First-principles data

## InGaPSb (P21/m, No. 11)
DFT (PBEsol) results
theoretical density: 6.204 g/cm3
nearest-neighbor distance averaged over all atoms: 2.569 angstrom
lattice parameter along the a axis: 3.717 angstrom
b-axis length: 4.987 angstrom
unit cell dimension c: 9.791 angstrom
β (conventional cell): 95.86 degrees

## rhombohedral MoS2, +3.6% shear strain between [1-100] and [0001]
GFN1-xTB (tight binding) results
remark: doubtful: it relaxed to a cell whose proportions differ from the given one's by over 8%
softest optical mode frequency at q = 0 (negative if unstable): 239.8 cm-1

## monoclinic BaCO3, at 12 GPa
DFT (PBEsol) results
remark: without LO-TO splitting
ω_max(Γ): 1478 cm-1
experiment: BaCO3 (Pnma) at ambient pressure: highest zone-centre phonon = 1520 cm⁻¹ (unpolarised Raman)

## ε-Mn4N, at 12 GPa
mBEEF results
magnetic moment per atom: 2.70 Bohr magnetons per atom
experiment: Mn4N (Pm-3m) at ambient pressure: saturation moment per atom = 0.228 μB (powder, 77 K, Faraday balance)

## WMo3Se8 (P-6m2)
PET-OMAD-S+D3(BJ) (machine-learned potential) results
softest optical mode frequency at q = 0 (negative if unstable): 21.92 cm-1

## MnPt5 (Cmmm, No. 65)
HSEsol results
D(E) averaged from about 0.2 eV below to about 0.2 eV above EF: 0.473 states/eV per atom
near-EF spin polarization: 19.31 %
largest atomic spin magnetic moment: 4.308 μ_B

## HfZrSe2Te2 (Cm, No. 8), +3% biaxial strain in the (100) plane
HSE06+D3(BJ) results
calculated energy gap: 0.37 eV

## BaPtZnIn (R3m, No. 160), +1.5% uniaxial strain along [0001]
PET-OMAD-S (machine-learned potential) results
remark: without LO-TO splitting
ω_max(Γ): 185 cm-1

## Ca3Nb2O8 (C2/m, No. 12)
DFT (PBEsol) results
polycrystalline shear wave velocity: 3.235 km s⁻¹
Debye temperature from elastic constants: 438.9 K

## As2Se3 (Pnma), on the lattice of As2S3
HSE06+D3(BJ) results
calculated energy gap: 0.93 eV
experiment: unstrained As2Se3 (amorphous): optical gap = 1.73 eV (optical absorption and reflectivity)

## BaSi2 (P6/mmm, No. 191)
DFT-LDA results
cell volume per atom: 23.8 Å^3/atom
experiment: volume = 26.87 Å³/atom (diffraction)

## 1T-PdSe2, at 1 GPa
optPBE-vdW results
remark: without LO-TO splitting
ω_max(Γ): 214 cm-1
experiment: PdSe2 (orthorhombic puckered pentagonal layered, Pbca) at ambient pressure: highest zone-centre phonon = 271.5 cm⁻¹ (300 K, Raman)

## PdSe2Br2Cl4 (P-1), at 4 GPa
r2SCAN+D3(BJ) results
cell volume per atom: 23.3 Å^3/atom

## Ag2BaSrSb2 (P-4m2, No. 115), on the lattice of Na2BaSrSb2
DD-r2SCANH results
calculated energy gap: 0.89 eV

## BaCa4Cd (P4/mmm, No. 123), -3% biaxial strain in the (001) plane
r2SCAN+D3(BJ)+SOC results
D(E) averaged from about 0.2 eV below to about 0.2 eV above EF: 1.207 states/eV per atom
avg. in-plane stress (+ = tension): -0.492 GPa

## SrBi2O4 (C2/m, No. 12)
r2SCAN+D3(BJ) results
calculated energy gap: 3.11 eV

## RbSiH3 (P21/m)
N12 results
cell volume per atom: 18.3 Å^3/atom

## YPd2Al (P63/mmc, No. 194), at 3 GPa
OFR2 results
D(E) averaged from about 0.2 eV below to about 0.2 eV above EF: 0.559 states/eV per atom

## CaZn2N2 (P-3m1, No. 164)
PET-MAD-S 1.6 (machine-learned potential) results
cell volume per atom: 12.3 Å^3/atom

## CaCd2ZnTe4 (R3m, No. 160)
r2SCAN meta-GGA results
theoretical density: 4.917 g/cm3
nearest-neighbor distance averaged over all atoms: 2.796 angstrom
lattice parameter along the a axis: 4.594 angstrom
unit cell dimension c: 46.60 angstrom
mean distance between the calcium site and the 4 closest atoms: 3.007 angstrom

## ScZn3GaO6 (R3m, No. 160)
r2SCAN meta-GGA results
hole effective mass (harmonic mean over directions): 1.152 m_e

## V2CuC (R3m)
r2SCAN meta-GGA results
resistivity ρ at 300 K: 62.5 μΩ cm

## TaAl2 (Cmmm)
HSE06 hybrid DFT results
D(E) averaged from about 0.2 eV below to about 0.2 eV above EF: 0.340 states/eV per atom

## rhombohedral LaAlO3, -4.5% biaxial strain in the (0001) plane
r2SCAN meta-GGA results
E_strain: 70.36 meV per atom
avg. in-plane stress (+ = tension): -25.27 GPa

## MoWS6 (P4cc, No. 103)
rVV10 results
hole effective mass (harmonic mean over directions): 1.205 m_e
Voigt–Reuss–Hill shear modulus: 16.37 GPa
aggregate Young's modulus Y (VRH): 42.67 GPa
maximum zone-centre phonon frequency ω_max of the modelled cell: 533.4 cm-1
ν_VRH: 0.303

## SnIn2Se2Te2 (R3m, No. 160)
rVV10 results
formation energy from the elements: -0.36 eV/atom

## Mg3NbIr4 (P4/mmm, No. 123)
SevenNet-0 (machine-learned potential) results
Voigt–Reuss–Hill shear modulus: 35.85 GPa
aggregate Young's modulus Y (VRH): 100.5 GPa
second-order elastic constant C11: 247.0 GPa
second-order elastic constant C12: 138.1 GPa
second-order elastic constant C13: 154.4 GPa
second-order elastic constant C33: 174.7 GPa

## Ga2Te5 (Cmc21, No. 36)
rVV10 results
cell volume per atom: 33.3 Å^3/atom

## InGaBAlP4 (Pm, No. 6)
GFN1-xTB (tight binding) results
remark: without LO-TO splitting
ω_max(Γ): 531 cm-1

## fergusonite LaNbO4 (C2/c), +1.2% biaxial strain in the (001) plane
DFT (PBEsol) results
E_strain: 1.603 meV per atom
avg. in-plane stress (+ = tension): 1.463 GPa

## YInW2O8 (P-3m1, No. 164)
r2SCAN meta-GGA results
formation energy from the elements: -2.49 eV/atom

## AlSe (R-3m)
HSE06+D3 results
softest optical mode frequency at q = 0 (negative if unstable): 64.70 cm-1